Simulation summary

formula  symmetry  case  method  remark  result  experimental value
palladium(II) selenide  No. 131  -  GGA-PBEsol  -  incompressibility 83 GPa  -
lithium fluoride  No. 225  (111) plane strained biaxially by +1%  WC  -  strain energy 0.518 meV per atom; mean in-plane stress σ∥ (positive = tensile) 1.618 GPa  -
half-Heusler NiTiGe  No. 216  -  LDA  -  conduction-band effective mass 0.87 m_0  -
TiZr2N3  I4/mmm  -  LDA  -  density of electronic states g(E) within roughly 0.2 eV on either side of the Fermi level 0.364 states/eV per atom  -
zinc-blende ZnSe  F-43m  +1.5% biaxial strain in the (001) plane, other dimensions held  GGA-PBE  -  conduction-band effective mass 0.09 m_0  unstrained ZnSe (cubic, F-43m): electron mass 0.17 m_e
Be2SeS  No. 115  (2,2) superlattice  GGA-PBEsol  -  average volume per atom 15.5 A^3/atom  -
platinum(II) sulfide  No. 131  -1.5% uniaxial deformation along [001]  GGA-PBEsol  -  calculated energy gap 0.62 eV  unstrained PtS (P42/mmc): optical gap 0.8 eV (300 K, direct)
AlCoRhHf  No. 99  constrained to the TiRhCoAl lattice  GGA-PBEsol  -  average nearest-neighbour interatomic distance 2.522 angstrom; mean bond length between the Hf site and its 14 nearest neighbours 2.762 angstrom  -
stishovite (silica)  No. 136  -  GLLB-SC  -  calculated energy gap 8.62 eV  optical gap 8.75 eV (single crystal, 290 K, optical absorption threshold)
NbRh  P63/mmc  -  r²SCAN  -  ρλ perpendicular to the c-axis 9.040 10⁻¹⁶ Ω m²; ρ0 × λ (∥ c) 8.399 10⁻¹⁶ Ω m²  -
PdK2C2  No. 164  +1.5% uniaxial deformation along [0001]  GGA-PBEsol  -  lowest optical-branch frequency at the BZ center (negative for an imaginary mode) 53.21 cm^-1  -
calcite CaCO3  R-3c  at 10 GPa  r²SCAN  doubtful  conduction-band effective mass 1.99 m_0  -